First-principles data

Ti₄Co₅Ni [P4/mmm, tetragonal] was studied in PBE (remark: doubtful), where its magnetization M equals 0.37 Bohr magnetons per atom.
Within PBEsol, AuCdSb [F-43m, cubic] is found to have a density of electronic states g(E) within roughly 0.2 eV on either side of the Fermi level of 0.284 states/eV per atom and an average band velocity magnitude at E_F of 9.174 10⁵ m/s.
As measured, unstrained Sn (I4/mmm) has a volume of 29.51 Å³/atom (diffraction). bct Sn [I4/mmm] (-2.4% uniaxial strain along [100]) was studied in PBEsol, where its V/N equals 26.1 Å^3/atom.
Within PBE, NaYF₄ [R-3m, rhombohedral] (+1.5% strain along the [0001] axis, no transverse cell relaxation) (remark: without LO-TO splitting) is found to have a highest-frequency Γ mode without LO–TO splitting of 431 cm⁻¹.
Within LDA, dhcp Al [P6₃/mmc, hexagonal] is found to have a density of electronic states g(E) within roughly 0.2 eV on either side of the Fermi level of 0.395 states/eV per atom.
Within PBEsol, GaAl₃B₂N₆ [P3m1, trigonal] (under 12 GPa) is found to have a V/N of 8.7 Å^3/atom.
Within PET-OMat-S (machine-learned potential), IrCo₂NiPt₄ [P4/mmm, tetragonal] is found to have a V/N of 14.1 Å^3/atom.
SnSi₄C₅ [P3m1, trigonal] (biaxial ε_∥ = +1.6%, (0001) plane) was studied in GFN1-xTB (tight binding), where its lowest zone-centre optic mode frequency (negative when imaginary) equals 87.46 cm⁻¹.